Calculations on LiFeS2 [I4_1/amd, #141] with DFT-PBEsol yield an atomic volume of 14.3 A^3/atom.

Calculations on chromium gallium carbide MAX phase (uniaxial strain ε = +1% along [0001]) with DFT-PBEsol yield an atomic volume of 10.8 A^3/atom.

Calculations on α-tungsten monoboride with DFT-PBEsol yield an atomic volume of 10.3 A^3/atom. Measurements on it find a volume of 10.27 Å³/atom (diffraction).

Calculations on ordered Be2ZnSe2.5Te0.5 [P3m1, #156] with DFT (r2SCAN) yield an atomic volume of 20.0 A^3/atom.

Calculations on Y2CoMnCSi2 [Cm, #8] with DFT-PBEsol yield an atomic volume of 15.1 A^3/atom.

Calculations on MgPb2ZnS4 [I-4] with PET-OMAD-S (machine-learned potential) (remark: doubtful: the cell's symmetry or starting geometry may have kept it from a lower structure) yield an atomic volume of 26.4 A^3/atom.

Calculations on SnBiTe3 [P2_1/m, #11] with rev-vdW-DF2 yield an atomic volume of 33.2 A^3/atom.

With DFT (r2SCAN), we obtain for CsRb2AsO4 [I-42m] an atomic volume of 22.1 A^3/atom.

Calculations on MgAg2SnSe4 [I-42m] (+1.5% biaxial strain in the (110) plane) with PET-OMAD-S (machine-learned potential) yield an atomic volume of 27.1 A^3/atom.

Calculations on SrSe2 [C2/c, #15] with r²SCAN-L yield an atomic volume of 29.3 A^3/atom.

Calculations on beta-GaS [P63/mmc] (+1.5% uniaxial strain along [11-20]) with rev-vdW-DF2 yield an atomic volume of 21.8 A^3/atom. In the lab, unstrained GaS (P63/mmc) shows a volume of 21.57 Å³/atom (diffraction).

With PET-OMat-S (machine-learned potential), we obtain for Ga2AlAs3 [I-4m2, #119] an atomic volume of 23.7 A^3/atom.

Calculations on Cd4Zn2S3Te3 [Cm, #8] (biaxially strained by -1% in the (001) plane) with DFT-PBEsol yield an atomic volume of 26.5 A^3/atom.

Calculations on ordered Mg0.25Cd0.75S0.25Te0.75 [R3m, #160] with PET-OMat-S (machine-learned potential) yield an atomic volume of 33.2 A^3/atom.

With DFT-PBEsol, we obtain for dicesium manganese tetrachloride [I4/mmm, #139] (remark: not the ground state) an atomic volume of 30.6 A^3/atom.

With MEAM (force field), we obtain for Fe5Co4Ni [P4/m, #83] an atomic volume of 11.6 A^3/atom.

Calculations on HfTi3C2N2 [R-3m] with PET-OMat-S (machine-learned potential) yield an atomic volume of 10.5 A^3/atom.

With PET-MAD-S 1.6+D3(BJ) (machine-learned potential), we obtain for C6H12Se2 [P-1] (at 2 GPa) an atomic volume of 9.0 A^3/atom.

With SG4, we obtain for Ni3ZnAl2 [P4/mmm, #123] an atomic volume of 11.7 A^3/atom.

With PBEsol+D3(BJ), we obtain for CO2 [P42/mnm] an atomic volume of 14.3 A^3/atom. Experimentally, CO2 (Pa-3) has a volume of 14.82 Å³/atom (150 K, diffraction).

Calculations on ordered Y2Si0.5Ge0.5Te [Cmmm, #65] with DFT-PBEsol yield an atomic volume of 26.1 A^3/atom.

Calculations on Li2InBiCl6 [R-3, #148] with DFT (r2SCAN) yield an atomic volume of 28.7 A^3/atom.

Calculations on La6Sn3N2 [I4/mmm] with DFT-PBEsol yield an atomic volume of 28.7 A^3/atom.

Calculations on Hg7S2Te5 [R3m, #160] (under 2 GPa pressure) with PET-OMAD-S (machine-learned potential) yield an atomic volume of 30.6 A^3/atom.